DFT results

Compound, Symmetry, System, Functional, Remark, Result, experimental value
Na3ReH6, Fm-3m, -, LDA, doubtful: it includes the strain energy of another functional's geometry, heat of formation -0.2 eV atom⁻¹, -
rhombohedral Rb2KCu3As2, "R-3m, #166", -, PBEsol, -, optical constant n at 193 nm 1.262; 193 nm extinction coefficient 1.528; long-wavelength refractive index n_∞ averaged over polarisation directions 2.722, -
rhombohedral ScMg3AlO6, "R3m, #160", -, rigid-ion Morse (force field), -, mean atomic volume 11 Å³ per atom, -
rhombohedral SbAlF6, "R-3, #148", -, GW (G₀W₀@HSE06), -, calculated bandgap energy 8.1 eV, -
fcc titanium, -, -, HSE06, -, bulk modulus K 119 GPa, "Ti (P63/mmc): bulk modulus = 101.3 GPa (298 K, ultrasonic sound velocities)"
DyGaH4F2, I4/mmm, -, EV93, -, magnetic moment per atom 0.6 μB/atom, -
cubic Pt7Pb, "Fm-3m, #225", -, r2SCAN, -, mean atomic volume 16 Å³ per atom, -
orthorhombic Ba6Zn2GaIn3, "Immm, #71", -, r2SCAN, -, heat of formation -0.4 eV atom⁻¹, -
orthorhombic C3H3IO2, "Cmce, #64", under 1.5 GPa, LDA, -, calculated bandgap energy 2.3 eV, -
trigonal Pb3Cu2Zn2P4, "P-3m1, #164", -, PET-OMat-S (machine-learned potential), -, heat of formation -0.1 eV atom⁻¹, -
orthorhombic C14H8ClNO2, "P2_12_12_1, #19", under 3 GPa, r2SCAN+D3(BJ), -, a-axis lattice constant 6.588 Å; b-axis lattice constant 6.752 Å; c-axis length 20.89 Å; density ρ 1.842 g cm⁻³; mean NN distance 1.182 Å; minimum first-shell distance around Cl 1.724 Å, "C14H8ClNO2 (P212121): a = 6.819, b = 7.706, c = 21.749 Å (294 K, diffraction, on the paper's own axes)"
Cr2B3, Cmcm, "+1% uniaxial strain along [010], other dimensions held", r2SCAN, -, calculated bandgap energy 0.0 eV, -
cubic Ba4N2S, "Fd-3m, #227", -, PET-OMAD-S (machine-learned potential), doubtful: the cell is unstable against strain in DFT, elastic modulus C11 35.78 GPa; elastic modulus C12 41.04 GPa; elastic modulus C44 24.03 GPa, -
cubic AgCdF3, "Pm-3m, #221", -, r2SCAN, -, calculated bandgap energy 1.4 eV, -
rock-salt BaO, Fm-3m, -, r2SCAN, -, Hill-averaged shear modulus G_H 37.40 GPa; E_VRH 96.43 GPa; elastic modulus C11 132.5 GPa; elastic modulus C12 48.10 GPa; elastic modulus C44 34.52 GPa, "shear modulus = 36.7 GPa (rock salt, 280 K, adiabatic, Hill average of single-crystal constants, ultrasonic pulse), C11 = 121 GPa (rocksalt), C12 = 48.1 GPa (single crystal, 293 K, ultrasonic), C44 = 34 GPa (single crystal, single-crystal ultrasonics)"
Sc2HfZr3Zn6, I4mm, -, AM05, -, DOS within ~0.4 eV of E_F 0.741 states/eV per atom, -